DFT results

[TASK] C16H8Br2N2O2 in P21/c: orientationally averaged effective hole mass (harmonic average) = 6.609 mₑ
[SevenNet-l3i5 (machine-learned potential)] Sn2TiSc3N2 in No. 156, (0001) biaxial strain, ε = +0.8%: volume per atom = 17 Å³/atom
[HISS] alpha-V2O5 in No. 59: theoretical minimum direct band gap = 4.431 eV, orientationally averaged effective hole mass (harmonic average) = 2.392 mₑ; vs measured: smallest direct gap 2.3 eV (powder, diffuse reflectance)
[r²SCAN] GaMgHf4N2 in No. 187: crystallographic density Dx = 10.72 g/cm³, average distance from each atom to its closest neighbor = 2.430 Å, a = 3.208 Å, length of lattice vector c = 14.53 Å, average Mg-site bond length (12 nearest neighbors) = 3.191 Å
[r2SCAN+rVV10] TiSi in No. 198: density of states N(E) averaged over approximately EF ± 0.2 eV = 0.863 states/eV per atom
[HSE06] Sr2HfH8 in C2/m: density of states N(E) averaged over approximately EF ± 0.4 eV = 0.037 states/eV per atom
[PET-OMat-S (machine-learned potential)] Ga2AuTa in No. 123: ΔHf = -0.2 eV atom⁻¹
[r²SCAN] Au2SrBaS2F2 in No. 99: ΔHf = -2.1 eV atom⁻¹
[GGA-PBEsol] Sn6GeSi5 in No. 156, (11-20) biaxial strain, ε = -0.75%: total energy per atom referenced to zero strain = 0.769 meV/atom, direction-averaged in-plane stress σip (positive for tension) = -0.739 GPa
[GGA-PBEsol] Cu5Zn2Al in I4/mmm: ΔHf = -0.1 eV atom⁻¹
[r²SCAN] AgNiSr2 in No. 194, same cell size and shape as Sr2NiCu: bulk modulus B0 = 39 GPa
[PET-OMAD-S+D3(BJ) (machine-learned potential)] P4S9 in P21/c, -1% uniaxial strain along [100]: total energy per atom referenced to zero strain = 0.172 meV/atom, uniaxial stress σ (positive in tension) = -0.242 GPa
[r²SCAN] Cu3Ni5 in No. 65: crystallographic density Dx = 9.294 g/cm³, average distance from each atom to its closest neighbor = 2.465 Å, a = 7.035 Å, b-axis lattice constant = 7.046 Å, length of lattice vector c = 3.490 Å, average Ni-site bond length (12 nearest neighbors) = 2.481 Å
[HSE06] Ga6PAs5 in No. 5: theoretical band gap Eg = 1.5 eV
[r2SCAN+D3(BJ)] InSb3S2Te4 in No. 6, (001) biaxial strain, ε = -2%: total energy per atom referenced to zero strain = 5.871 meV/atom, direction-averaged in-plane stress σip (positive for tension) = -1.611 GPa
[GGA-PBEsol] Sn4Ni3Pt2 in No. 156: elastic tensor component C33 = 268.5 GPa, elastic tensor component C44 = 60.03 GPa, polycrystalline Poisson's ratio ν (Hill average) = 0.326, longitudinal wave velocity of the polycrystalline aggregate = 4.431 km s⁻¹, polycrystalline shear wave velocity = 2.252 km s⁻¹, Debye temperature from elastic constants = 291.1 K
[MACE-MPA-0 (machine-learned potential)] Al5Ru2Ti in No. 47: lowest zone-centre optic mode frequency (negative when imaginary) = -88.34 cm-1
[r²SCAN] GaAlNb6C2 in No. 38: volume per atom = 15 Å³/atom
[r²SCAN] ZnHg2Cd3Te6 in No. 156: volume per atom = 34 Å³/atom
[MACE-MPA-0+D3(BJ) (machine-learned potential)] C4H6N4O4 in R-3, at 2 GPa: lowest zone-centre optic mode frequency (negative when imaginary) = 43.65 cm-1
[rev-vdW-DF2] SnHf4S9Se in No. 156: volume per atom = 22 Å³/atom
[GLLB-SC] Nb2O5 in No. 55: theoretical band gap Eg = 4.9 eV; vs measured: Nb2O5 (phase not stated): band gap 3.49 eV (approximate)
[r²SCAN] Al2Ni3PdHf2 in No. 156: density of states N(E) averaged over approximately EF ± 0.2 eV = 0.565 states/eV per atom
[r²SCAN] SbGaO3 in No. 62, same cell size and shape as SbInO3: effective mass of electrons = 1.10 mₑ
[r²SCAN] Sn2CoPd9 in No. 123: crystallographic density Dx = 11.19 g/cm³, average distance from each atom to its closest neighbor = 2.768 Å, a = 3.979 Å, length of lattice vector c = 11.76 Å, average Co-site bond length (12 nearest neighbors) = 2.754 Å
[HSE06+BSE] AlInCaF6 in No. 149: EB of the lowest-lying direct exciton = 1.236 eV, excitation energy of the lowest-lying bright excitonic state = 4.005 eV, n_BSE(589 nm) = 1.746
[GGA-PBEsol] Ga2Sn5ZrO2 in No. 38: ΔHf = -0.5 eV atom⁻¹
[HSE06] In3Se in No. 44, same cell size and shape as In3Te: theoretical band gap Eg = 0.0 eV
[MACE-MPA-0 (machine-learned potential)] Mo2N in No. 141, uniaxial strain ε = +2.4% along [110]: total energy per atom referenced to zero strain = 4.687 meV/atom, uniaxial stress σ (positive in tension) = 5.113 GPa
[r²SCAN] Al2Ga4N5As in No. 8: volume per atom = 13 Å³/atom
[rVV10] Mo2VReS8 in Imm2: volume per atom = 18 Å³/atom
[MS-B86bl] ReTaGe in No. 189: density of states N(E) averaged over approximately EF ± 0.2 eV = 0.526 states/eV per atom